Calculated properties

Within r²SCAN's bands fitted to HSE06's (with spin-orbit coupling), CdGaSbTe (space group Pca21, no. 29) (temperature: 600, bands: hse06, carriers: holes, doping: 19) is found to have a band gap of the bands used, in HSE06 with spin-orbit coupling of 0.98 eV.

Within r²SCAN+rVV10, Sb3TeS2 (space group P-3m1, no. 164) is found to have a calculated band gap of 0.00 eV.

CuMg2InSe4 (space group Cm, no. 8) was studied in Boltzmann equation in r²SCAN+rVV10, where its share of the lattice thermal conductivity that is tunnelling between modes at 300 K by the Boltzmann equation in r2SCAN equals 2.35 %, its ratio of the best direction's lattice thermal conductivity to the worst's at 300 K by the Boltzmann equation in r2SCAN equals 1.31, its lattice thermal conductivity in its worst direction at 300 K by the Boltzmann equation in r2SCAN equals 3.51 W/(m K), its mean width of the phonons, as a share of their frequency, at 300 K by the Boltzmann equation in r2SCAN equals 2.31 % and its mean lattice thermal conductivity at 300 K by the Boltzmann equation in r2SCAN equals 4.06 W/(m K).

ZnTi6N4 (space group P63/mmc, no. 194) was studied in DFT-r2SCAN, where its formation energy equals -1.49 eV per atom.

Within DFT-r2SCAN, the (0001) surface of beta-Mg3As2 (space group P-3m1) is found to have a surface energy of 0.69 J/m².

Within r²SCAN+rVV10, hexagonal K3Bi (space group P63/mmc) is found to have a net magnetic moment of 0.00 μB per atom.

Within r²SCAN+rVV10, Cs2Ag2ZrSe4 (space group P42/mcm) is found to have a density of 5.25 g/cm³, an energy above competing phases of -11 meV/atom and a cohesive energy of 3.90 eV/atom.

The (11-20) surface of GaTe (space group R3m) was studied in r²SCAN+rVV10, where its surface energy equals 0.70 J/m².

Within r²SCAN+U, Zn2Fe3CrO8 (space group R-3m, no. 166) is found to have a net magnetic moment of 0.86 μB per atom.

Within DFT-r2SCAN, Ba2ScO4 (space group I4/mmm, no. 139) is found to have a width of the clear window above the lowest plasmon of 3.36 eV, a width of the hyperbolic range of photon energy of 0.43 eV, a chroma C* of 36, a lightness L* of 35, a redness a* of 35 and a yellowness b* of 10.

AgCuCdSiSe4 (space group I-4, no. 82) was studied in DFT-HSE06, where its calculated band gap equals 1.68 eV.

Mn5Co6As (space group Cmmm, no. 65) was studied in phonons alone in PBEsol, with the spins held in order, at 300 K, where its phonon-limited resistivity at 300 K equals 29.05 μΩ cm.

Within DD-r²SCANH with spin-orbit coupling, Zn4SeS3 (space group R3m, no. 160) is found to have a calculated band gap of 3.17 eV.

The (10-17) surface of Sb4Se2S (space group R-3m) was studied in r²SCAN+D4, where its surface energy equals 0.43 J/m².

Within DFT-HSE06, BaMgScF7 (space group P21/c, no. 14) is found to have a lattice thermal conductivity along a at 300 K by the Boltzmann equation in HSE06 of 1.12 W/(m K), a lattice thermal conductivity along b at 300 K by the Boltzmann equation in HSE06 of 1.36 W/(m K), a lattice thermal conductivity along c at 300 K by the Boltzmann equation in HSE06 of 1.41 W/(m K), a free path beyond which half of the heat is carried at 300 K by the Boltzmann equation in HSE06 of 7.6 nm, a mean lattice thermal conductivity with one isotope of each element at 300 K by the Boltzmann equation in HSE06 of 1.30 W/(m K) and a share of the heat-carrying phonons' scattering that is by four-phonon collisions at 300 K by the Boltzmann equation in HSE06 of 12.0 %.

Within DFT-r2SCAN, RbPd4Sb12 (space group Im-3, no. 204) is found to have a formation energy of -0.30 eV per atom.

K3Ta3O6(BO3)2 (space group P-62m) (temperature: 300, mass of: K, mass: 4.0) was studied in Boltzmann equation in r²SCAN, with K's mass set to 4, where its share of the lattice thermal conductivity that is tunnelling between modes at 300 K by the Boltzmann equation in r2SCAN, with one element's mass changed equals 23.00 %, its share of the heat-carrying phonons' scattering that is by four-phonon collisions at 300 K by the Boltzmann equation in r2SCAN, with one element's mass changed equals 19.0 %, its free path beyond which half of the heat is carried at 300 K by the Boltzmann equation in r2SCAN, with one element's mass changed equals 10.2 nm, its lattice thermal conductivity along a at 300 K by the Boltzmann equation in r2SCAN, with one element's mass changed equals 1.45 W/(m K), its lattice thermal conductivity along b at 300 K by the Boltzmann equation in r2SCAN, with one element's mass changed equals 1.45 W/(m K) and its lattice thermal conductivity along c at 300 K by the Boltzmann equation in r2SCAN, with one element's mass changed equals 5.53 W/(m K).

Within r²SCAN+rVV10, CdIn3Sb3Te (space group R3m, no. 160) is found to have a shear modulus of 19 GPa and a Young's modulus of 50 GPa.

ErNi2Si2 (space group I4/mmm, no. 139) was studied in DFT-r2SCAN, where its volume equals 14.5 Å³ per atom. In experiments on it, the volume is 14.84 Å³/atom (295 K, diffraction).

Al2C4As2N2H16S7 (space group C2/c, no. 15) was studied in DFT-HSE06, where its calculated band gap equals 3.80 eV.

Within r²SCAN+rVV10, the wolframite-type InNbO4 (010) surface is found to have a surface energy of 1.10 J/m².

Within Boltzmann equation in r²SCAN, with Zn's mass set to 14, ZnCN2 (space group I-42d) (temperature: 300, grain: 20, mass of: Zn, mass: 14.0) is found to have a share of the lattice thermal conductivity that is tunnelling between modes at 300 K by the Boltzmann equation in r2SCAN, with one element's mass changed of 5.94 %, a share of the heat-carrying phonons' scattering that is by four-phonon collisions at 300 K by the Boltzmann equation in r2SCAN, with one element's mass changed of 37.7 %, a free path beyond which half of the heat is carried at 300 K by the Boltzmann equation in r2SCAN, with one element's mass changed of 40.5 nm, a lattice thermal conductivity along a at 300 K by the Boltzmann equation in r2SCAN, with one element's mass changed of 7.32 W/(m K), a lattice thermal conductivity along b at 300 K by the Boltzmann equation in r2SCAN, with one element's mass changed of 7.32 W/(m K) and a lattice thermal conductivity along c at 300 K by the Boltzmann equation in r2SCAN, with one element's mass changed of 9.29 W/(m K).

Ga2AlTe3 (space group C2/m, no. 12) (temperature: 600, bands: hse06, carriers: holes, doping: 19) was studied in AMSET without the carriers' screening of phonons (r²SCAN's bands fitted to HSE06's, with spin-orbit coupling), where its mobility of holes at 600 K by AMSET equals 12 cm²/(V s), its mobility of holes at 600 K by AMSET along the second-best axis equals 11 cm²/(V s), its share of polar phonons in the pure crystal's scattering of holes at 600 K equals 81 %, its rate at which polar phonons scatter holes in the pure crystal at 600 K equals 125.0 per ps, its mobility with 10¹⁹ holes per cm³ at 600 K by AMSET equals 10 cm²/(V s) and its conductivity with 10¹⁹ holes per cm³ at 600 K by AMSET equals 16 S/cm.

Li3Ti2V3O10 (space group P1) (temperature: 300) was studied in Boltzmann equation in r²SCAN+U, where its mean width of the phonons, as a share of their frequency, at 300 K by the Boltzmann equation in r2SCAN+U equals 8.08 %.